Calculations on rhombohedral CdPTe3 (R-3) (+5.4% shear strain between [1-100] and [11-20]) with rev-vdW-DF2 yield a calculated smallest direct gap of 0.380 eV. With vdW-DF-cx, we obtain for tetragonal BClCu4N2 (P4/mmm) a V/N of 12.0 Å³/atom. With DFT (PBEsol), we obtain for rhombohedral GeMg2O6Sn (R3) (+1.6% uniaxial strain along [1-100], other dimensions held) an average nearest-neighbor distance of 1.964 Å, a minimum first-shell coordination distance d_min of Ge of 1.882 Å and a largest Ge–ligand distance in the first coordination shell of 1.994 Å. Calculations on monoclinic magnesium zinc oxide (Mg2ZnO3) (C2/m) with DFT (PBEsol) yield a minimum first-shell coordination distance d_min of Mg of 2.091 Å and a largest Mg–ligand distance in the first coordination shell of 2.115 Å. Calculations on WMo2ReSe8 (Pmm2) (+1% biaxial strain in the (010) plane) with GFN1-xTB (tight binding) (remark: doubtful: it relaxed to a cell whose proportions differ from the given one's by over 8%) yield a V/N of 19.7 Å³/atom. With DFT (PBEsol), we obtain for orthorhombic AgAs2CuS2 (Pmn2_1) (-1.5% uniaxial strain along [100], other dimensions held) a density of states within about 0.4 eV of the Fermi energy of 0.088 states/eV per atom, an E_strained − E_unstrained of 1.421 meV per atom and a uniaxial stress σ (positive in tension) of -1.382 GPa. Calculations on LiAgCl2 (Pmn21) with DFT (PBE) yield a shear sound speed (polycrystalline) of 1.356 km s⁻¹ and an elastic-constant Debye temperature TD of 157.8 K. With DFT (PBE), we obtain for TiO2 (P42/mnm) (on the lattice of SnO2) a C33 of 195.3 GPa, a C44 of 64.15 GPa, a νH of 0.161, a polycrystalline P-wave velocity of 6.181 km s⁻¹, a shear sound speed (polycrystalline) of 3.929 km s⁻¹ and an elastic-constant Debye temperature TD of 549.4 K. In the lab, unstrained TiO2 (P42/mnm) shows a C33 of 484 GPa (single crystal, 300 K). In the lab, unstrained TiO2 (rutile, P42/mnm) shows a C44 of 124 GPa (298 K), a Poisson's ratio of 0.278 (single crystal, 298 K, Hill average from single-crystal constants, ultrasonic pulse), a longitudinal speed of sound of 9.26 km/s (polycrystal, Hill average from single-crystal data), a transverse speed of sound of 5.137 km/s (single crystal, 298 K, Hill average from single-crystal constants, ultrasonic pulse) and a Debye temperature of 780 K (low-temperature limit). Calculations on trigonal Hf3Se8Ta2Te2 (P3m1) (at 1 GPa) with DFT (PBE) yield a density of states within about 0.4 eV of the Fermi energy of 0.370 states/eV per atom. With DFT (PBEsol), we obtain for hexagonal Sc2Ta2Al3 intermetallic (P6/mmm) (-0.5% biaxial strain in the (0001) plane) an out-of-plane strain normal to (0001) of 0.217 %. Calculations on AuCu3O2 (R-3m) with DFT (PBEsol) yield an electron effective mass of 0.69 m_0. Calculations on tetragonal lanthanum tantalum oxide (LaTaO4) (P-4m2) with GW (G0W0@PBE) yield a calculated bandgap energy of 3.25 eV.